First-principles data

Sr2PtIrN2 [Pmmm] by r²SCAN → shear modulus 53.3 GPa, Young's modulus 138 GPa, Poisson ratio 0.30, density 8.75 g/cm³, hydrostatic bulk modulus 101 GPa, universal anisotropy index 2.8
TiNiRh4Zn2 [P4/mmm] by r²SCAN → shear modulus 89.9 GPa, Young's modulus 236 GPa, Poisson ratio 0.31, density 10.1 g/cm³, hydrostatic bulk modulus 212 GPa, universal anisotropy index 0.46
RbKGeSeS2 [C2/m] by r²SCAN+rVV10 → shear modulus 8.9 GPa, Young's modulus 23.2 GPa, Poisson ratio 0.30, density 3.18 g/cm³, hydrostatic bulk modulus 19.6 GPa, universal anisotropy index 3.9
Cs3LaY2S6 [C2/m] by r²SCAN+rVV10 → shear modulus 26.2 GPa, Young's modulus 65.8 GPa, Poisson ratio 0.26, density 4.21 g/cm³, hydrostatic bulk modulus 45.3 GPa, universal anisotropy index 0.63
TmRu2Si2 [I4/mmm] by r²SCAN → shear modulus 85.1 GPa, Young's modulus 219 GPa, Poisson ratio 0.28, density 8.75 g/cm³, hydrostatic bulk modulus 168 GPa, universal anisotropy index 0.24
Sc6NiSb2 [P-62m] by r²SCAN → shear modulus 46.8 GPa, Young's modulus 117 GPa, Poisson ratio 0.25, density 4.80 g/cm³, hydrostatic bulk modulus 78.3 GPa, universal anisotropy index 0.20
silver chromium diselenide (AgCrSe2) [R-3m] by r²SCAN → shear modulus 15.7 GPa, Young's modulus 43.4 GPa, Poisson ratio 0.38, density 5.78 g/cm³, hydrostatic bulk modulus 56.9 GPa, universal anisotropy index 18 [measured: AgCrSe2 (R3m): bulk modulus 57.8 GPa (roughly, at room temperature, from ultrasonic speeds of sound)]
Rb4P2S6·6H2O [P21/c] by r²SCAN → shear modulus 9.1 GPa, Young's modulus 23.1 GPa, Poisson ratio 0.28, density 2.41 g/cm³, hydrostatic bulk modulus 17.1 GPa, universal anisotropy index 0.13
SrV2TeO8 [C2/m] by r²SCAN → shear modulus 27.7 GPa, Young's modulus 70.5 GPa, Poisson ratio 0.27, density 3.94 g/cm³, hydrostatic bulk modulus 41.5 GPa, universal anisotropy index 1.7
YPd2Sn [P21/m] by r²SCAN → shear modulus 28.9 GPa, Young's modulus 78.7 GPa, Poisson ratio 0.36, density 8.93 g/cm³, hydrostatic bulk modulus 83.4 GPa, universal anisotropy index 2.0
ordered Ba3As1.5P0.5 [P21/c] by r²SCAN+rVV10 → shear modulus 6.5 GPa, Young's modulus 18.2 GPa, Poisson ratio 0.39, density 4.49 g/cm³, hydrostatic bulk modulus 26.7 GPa, universal anisotropy index 11
SrCaIrZn [R3m] by r²SCAN+rVV10 → shear modulus 12.5 GPa, Young's modulus 33.0 GPa, Poisson ratio 0.32, density 5.37 g/cm³, hydrostatic bulk modulus 23.9 GPa, universal anisotropy index 3.0
Ag3SbSe2S2 [C2] by r²SCAN+rVV10 → shear modulus 11.9 GPa, Young's modulus 32.5 GPa, Poisson ratio 0.36, density 5.70 g/cm³, hydrostatic bulk modulus 37.3 GPa, universal anisotropy index 1.6
Rb6Te2O9 [C2/c] by r²SCAN → shear modulus 12.2 GPa, Young's modulus 32.3 GPa, Poisson ratio 0.32, density 4.28 g/cm³, hydrostatic bulk modulus 30.3 GPa, universal anisotropy index 1.2
MgRh4Zn2Sn [R-3m] by r²SCAN → shear modulus 82.1 GPa, Young's modulus 213 GPa, Poisson ratio 0.30, density 9.85 g/cm³, hydrostatic bulk modulus 173 GPa, universal anisotropy index 0.22
SrRhAg [Imma] by r²SCAN → shear modulus 31.6 GPa, Young's modulus 84.2 GPa, Poisson ratio 0.33, density 7.93 g/cm³, hydrostatic bulk modulus 84.1 GPa, universal anisotropy index 0.47